Ge3SeSTe (C2/c) was studied in DFT-HSE06, where its theoretical band gap equals 0.19 eV.

HgGeBi2 (I-42d) (+1.6% [110] uniaxial strain) was studied in DFT-HSE06, where its theoretical band gap equals 0.00 eV.

Y6WO12 (R-3) was studied in DFT-HSE06, where its theoretical band gap equals 4.48 eV.

Within DFT-r2SCAN, A15 Cr3Si (biaxially strained by +2% in the (001) plane) is found to have a theoretical band gap of 0.00 eV. Experimentally, unstrained Cr3Si (A15, Pm-3n) has a band gap of 0 eV (metallic, no gap).

Within vdW-DF-C09, BaScAlO4 (Imma) is found to have a theoretical band gap of 2.39 eV.

Within PBEsol+DMFT, FeNi2Au (R-3m) (biaxially strained by -0.75% in the (0001) plane) is found to have a theoretical band gap of 0.00 eV.

tetragonal TaRu (+1.5% [001] uniaxial strain) was studied in DFT-r2SCAN, where its theoretical band gap equals 0.00 eV.

Within optB88-vdW, Hf2VIn (P4/mmm) (biaxially strained by +0.5% in the (001) plane) is found to have a theoretical band gap of 0.00 eV.

Within HSEsol, SrCu2O2 (I4_1/amd) is found to have a theoretical band gap of 3.12 eV. Experimentally, it has an optical gap of 3.3 eV (tetragonal, direct, approximate).

Within HSEsol+SOC, HfPd2In (P4/mmm) (under biaxial strain of +1.6% in the (001) plane, other dimensions fixed) is found to have a theoretical band gap of 0.00 eV. In the lab, unstrained HfPd2In (Heusler, Fm-3m) shows a band gap of 0 eV (a metal, no gap).

Within PBEsol+U, Cs2UO4 (Cmmm) (uniaxial ε_[100] = +3%, ε⊥ = 0) is found to have a theoretical band gap of 2.86 eV.

Ti5Mg3 (Cmmm) was studied in DFT-HSE06, where its theoretical band gap equals 0.00 eV.

Ga5Sb2AsTe3 (Pmm2) was studied in DFT-HSE06, where its theoretical band gap equals 0.50 eV.

Within MS1, PbSrSTe (R3m) is found to have a theoretical band gap of 1.96 eV.

Within MS1, MoGe2 (P6_222) is found to have a theoretical band gap of 0.00 eV. Measurements on MoGe2 (phase not stated) find a band gap of 0 eV (metallic, no gap).

Within r2SCANh, tellurantimony (Sb2Te3) ([1-100], [0001] shear strain component = +3.38%) is found to have a theoretical band gap of 0.49 eV. Measurements on unstrained Sb2Te3 (R-3m) find a band gap of 0.28 eV.

Within optPBE-vdW, ScSbS (P4/nmm) (on the lattice of ScAsS) is found to have a theoretical band gap of 0.00 eV.

Mg2LaZnAs3 (P6_3/mmc) was studied in DFT-HSE06, where its theoretical band gap equals 1.05 eV.

C16H28CuN2O2 (C2/c) (-2.25% biaxial strain in the (100) plane) was studied in LDA+U, where its theoretical band gap equals 1.28 eV.

Ir4Pt6Ni2CuAu3 (P1) was studied in DFT (LDA), where its theoretical band gap equals 0.00 eV.

PbSnO3 (R-3) (uniaxial ε_[1-100] = +4.5%, ε⊥ = 0) was studied in DFT-PBEsol, where its theoretical band gap equals 2.51 eV. As measured, unstrained PbSnO3 (Fd-3m) has a band gap of 2.8 eV (powder, UV-vis diffuse reflectance).

TiRu2MoN4 (P-3m1) (at 3 GPa) was studied in mBEEF, where its theoretical band gap equals 0.00 eV.

Mo3GaC2 (P6_3/mmc) was studied in DFT-HSE06, where its theoretical band gap equals 0.00 eV.

Ge8Bi2AsP3 (Pm) was studied in r2SCAN+rVV10, where its theoretical band gap equals 0.00 eV.

In7NP6 (R3m) was studied in DFT-HSE06, where its theoretical band gap equals 0.15 eV.

Within HSE06@PBE, GaAl5P4As2 (Cm) (biaxially strained by +2% in the (001) plane) is found to have a theoretical band gap of 2.10 eV.

C26H18N4Ni (Cmc2_1) was studied in DFT-HSE06, where its theoretical band gap equals 2.23 eV.

Cd4ZnHgSe5Te (Cm) (+3% uniaxial strain along [001], other dimensions held) was studied in DFT-r2SCAN, where its theoretical band gap equals 0.38 eV.

Within MN12-SX, C3H9ClGe (P2_1/m) (P = 4 GPa) is found to have a theoretical band gap of 6.65 eV.

LaScO3 (Imma) was studied in B1WC, where its theoretical band gap equals 5.41 eV. Measurements on LaScO3 (Pnma) find a band gap of 6.0 eV (onset of optical conductivity).

CaB2Se4 (I4/m) was studied in DFT-HSE06, where its theoretical band gap equals 2.89 eV.

Within MS-PBEl, trigonal BaSi2 (P-3m1) (-1% uniaxial strain along [1-100]) is found to have a theoretical band gap of 0.00 eV. Experimentally, unstrained BaSi2 (Pnma) has a band gap of 1.3 eV.